With DFT-r2SCAN, we obtain for LaPdIn2 (#63) an atomic volume of 23.9 Å^3/atom. Experimentally, LaPdIn2 (Cmcm) has a volume of 23.24 Å³/atom (diffraction).
Calculations on InZr4N3 (#194) with DFT-r2SCAN yield an atomic volume of 14.7 Å^3/atom.
With r2SCAN+rVV10, we obtain for AgZnGaSe3 (#122) an atomic volume of 23.8 Å^3/atom.
Calculations on Ga5As3Te3 (#25) with DFT-r2SCAN yield an atomic volume of 26.6 Å^3/atom.
Calculations on Li6Co5(P2O7)4 (#2) with r2SCAN+U yield an atomic volume of 10.6 Å^3/atom.
With r2SCAN+rVV10, we obtain for NdPS (Pnma) an atomic volume of 21.8 Å^3/atom.
Calculations on zinc metavanadate (#15) with r2SCAN+U yield an atomic volume of 13.4 Å^3/atom. When ZnV2O6 (C2) is measured, the volume is 11.07 Å³/atom (diffraction).
With DFT-r2SCAN, we obtain for LaAuZn3 (#63) an atomic volume of 20.0 Å^3/atom.